First-principles data

At the GGA-PBEsol level, orthorhombic ZnGeN2 (space group Pna21) (remark: doubtful: it includes the strain energy of another functional's geometry) shows an enthalpy of formation of -0.30 eV atom⁻¹.
At the GGA-PBE level, the (10-10) surface of ZrMoP (space group P-62m) (6.0 Å film) (remark: doubtful: it includes the strain energy of another functional's geometry) shows a specific surface energy of 2.29 J m-2.
At the r²SCAN level, a (110) film of TiFe (about 12 Å thick, with Ru for the outermost Fe) shows a work function of 4.82 eV.
At the GGA-PBEsol level, the (100) surface of NbWGe2Si2 (space group C2/m) (4.1 Å film) shows a specific surface energy of 1.90 J m-2.
At the r²SCAN level, the (100) surface of TaNb3S8 (space group Cmmm) (8.5 Å film) shows a work function of 5.26 eV.
At the GGA-PBE level, a neutral Sc vacancy in ScAlN2 (space group R-3m) (28-atom cell) shows an average outward displacement of the defect's nearest neighbors of 0.086 Å and a maximum host-atom displacement of 0.092 Å.
Experimentally, GeSe (Pnma) has an electron affinity of 4.27 eV (ionisation energy less the band gap). At the HSE06@PBE level, a free-standing 2D crystal of orthorhombic germanium(II) selenide (3L) shows an electron affinity (EA) of 3.40 eV.
According to PW91, Zn_{Al} in ReO3-type aluminium trifluoride (25% Zn doping) (remark: doubtful: a missing or small moment may come from starting with too little spin, or none) has a total magnetization of the cell of 0.000 μB and a largest local magnetic moment (spin contribution) of 0.000 μB.
According to optB88-vdW, neutral V_{N} (next to 6 Zr) in TiZr2N3 (space group P-3m1) (24-atom simulation cell) has a DOS within ~0.4 eV of E_F of 0.413 states/eV per atom.
At the PBE+D3(BJ) level, a sheet of beta-GaS (space group P63/mmc) (1 layer) shows an electron affinity (EA) of 3.69 eV.
At the PBE+D3(BJ) level, neutral Se_{Te} (site 2 of 2) in Pt3SSe3Te2 (space group P3m1) (36-atom simulation cell) shows a DOS within ~0.4 eV of E_F of 0.303 states/eV per atom.
According to r²SCAN, a (100)-oriented surface of PdPtSn8 (space group C222) (film 12.9 angstroms in thickness) (remark: doubtful: it includes the strain energy of another functional's geometry) has a specific surface energy of 0.75 J m-2.
According to HSEsol, S_{Br} in a sheet of MoAsBr (on 1 of 12 sublattice sites) (remark: doubtful) has an ionization energy of 6.38 eV.
According to GGA-PBE, In4Al2P3Sb3 (space group Cm) has a computed energy gap between occupied and unoccupied states of 0.000 eV.
When HgTe (F-43m) is measured, the ionisation energy is 5.5 eV (photoelectric threshold). At the DFT-LDA level, a (110)-oriented surface of zinc blende mercury(II) telluride (film 9.2 angstroms in thickness) shows an ionization energy of 5.18 eV.
At the rev-vdW-DF2 level, a free-standing 2D crystal of rhombohedral tungsten(IV) sulfide (2L) (remark: doubtful) shows an electron affinity (EA) of 3.98 eV.
According to GFN1-xTB (tight binding), a sheet of Si3C5 has an average two-dimensional elastic modulus E_2D of 150.6 N/m.
According to PET-OMat-S (machine-learned potential), ordered Hf0.5Zr0.5N (space group C2/m) has an isotropic shear modulus μ (Hill approximation) of 132.1 GPa, a VRH Young's modulus of 335.9 GPa and a Poisson's ratio (Voigt–Reuss–Hill average) of 0.272.
According to PET-OMat-S (machine-learned potential), a (110)-oriented surface of WGeSi (space group I4mm) (film 9.2 angstroms in thickness) has a specific surface energy of 1.71 J m-2.
At the GGA-PBEsol level, a (110)-oriented surface of RhAl3 (space group P4/mmm) (film 6.0 angstroms in thickness) shows a DOS within ~0.2 eV of E_F of 0.632 states/eV per atom.
At the PBE+D3(BJ) level, a sheet of 2H-NbS2 (space group P63/mmc) (5 layers) shows a DOS within ~0.2 eV of E_F of 0.855 states/eV per atom.
At the DFT-LDA level, a (100)-oriented surface of rutile vanadium(IV) oxide (space group P42/mnm) (film 9.1 angstroms in thickness) shows a DOS within ~0.2 eV of E_F of 0.643 states/eV per atom.
At the GGA-PBE level, the (10-10) surface of TaSiC2 (space group P63mc) (11.1 Å film) shows a work function of 4.02 eV.
According to AM05, the (11-20) surface of Cr2CO (space group P-6m2) (6.8 Å film) (remark: doubtful) has a DOS within ~0.2 eV of E_F of 0.909 states/eV per atom.